Simulation summary

[r2SCAN] Sr6NbO8 in Fm-3m: formation enthalpy = -2.96 eV per atom
[r2SCAN+U+rVV10] clinopyroxene MnGeO3: cell volume per atom = 11.8 Å^3/atom [observed: MnGeO3 (Pbca): volume = 12.20 Å³/atom (diffraction)]
[r2SCAN] Hf2Be2In in P4/mbm, (100) face: electron work function = 3.62 eV
[r2SCAN] TiCrB4 in P6/mmm: total magnetic moment per atom = 0.33 Bohr magnetons per atom
[r2SCANh] HfZr3Mo8O32 in C2: calculated band gap with SOC = 4.19 eV, D_calc = 5.05 g cm⁻³, E_compound − E_competing phases = 1 meV/atom
[r2SCAN] NaCaLaRuO6 in Pc, neutral point defect V_O, oxygen chemical potential at its upper limit: formation energy E_f = 0.72 eV
[r2SCAN+U] Ba8Ca7CdMo8F56 in P1: modulus of elasticity in shear = 20 GPa, Young's modulus = 53 GPa
[r2SCAN+rVV10] orthorhombic ZnSnN2 in Pna2_1, (010) face: surface energy σ = 1.84 J m⁻²
[r2SCAN+U] CeCrSbO6 in P-31c: formation enthalpy = -2.56 eV per atom
[r2SCAN+rVV10] CaSiF6 in R-3: calculated minimum direct band gap = 8.98 eV
[r2SCAN] Gd2GeO5 in P2_1/c, (100) face: surface energy σ = 0.64 J m⁻²
[r2SCAN+rVV10] Ca2MgBi2 in Cmc2_1: cell volume per atom = 30.9 Å^3/atom